First-principles data

## indium gallium titanium antimonide (In₂Ga₃TiSb₆) (Pmm2)
PET-OMat-S (machine-learned potential) results
atomic volume: 32.5 Å³ per atom

## cubic perovskite BaNbO₃, -1% isotropic strain within the (001) plane
DFT (PBEsol) results
density: 6.904 g cm⁻³
average nearest-neighbor distance ⟨dNN⟩: 2.193 angstrom
shortest Nb–neighbor distance in the first coordination shell: 2.019 angstrom
maximum first-shell Nb–neighbour separation r_max: 2.052 angstrom
(001) out-of-plane strain: 0.601 %

## Fe6PtNi5 (P4/mmm), +0.8% uniaxial strain along [110]
EAM (force field) results
atomic volume: 11.5 Å³ per atom

## copper cadmium tin oxide (Cu₂CdSnO₄) (P-3m1), +1.2% isotropic strain within the (0001) plane
PET-OMat-S (machine-learned potential) results
strain energy: 1.625 meV per atom
mean in-plane normal stress in the tension-positive convention: 1.417 GPa

## ordered Sn₀.₂₅Ge₀.₇₅ (P3m1)
DFT (PBEsol) results
D(E) averaged from about 0.2 eV below to about 0.2 eV above EF: 0.096 states/eV per atom

## yttrium indium gallium nitride (YInGa₂N₄) (Cm)
DFT (r2SCAN) results
atomic volume: 11.9 Å³ per atom

## L12 Ag₃Au
DFT (PBEsol) results
remark: doubtful
⟨vF⟩: 10.72 10⁵ m/s
total energy with respect to the R-3m structure: -19.37 meV per atom

## CsCuF2 (R-3m)
PET-MAD-S 1.6 (machine-learned potential) results
enthalpy of formation: -1.79 eV atom⁻¹

## gold
DFT (r2SCAN) results
atomic volume: 17.5 Å³ per atom
measured: volume 16.96 Å³/atom (diffraction)

## W₂CoPt intermetallic (Pmm2)
DFT (PBEsol) results
atomic volume: 14.0 Å³ per atom

## monoclinic zinc tungstate, -0.75% [100] uniaxial strain
DFT (PBEsol) results
maximum first-shell Zn–neighbour separation r_max: 2.185 angstrom
average transverse strain: 0.246 %

## ordered In₀.₅Ga₀.₅Se, two-dimensional (2D) nanosheet
LDA (VWN) results
theoretical band gap: 1.57 eV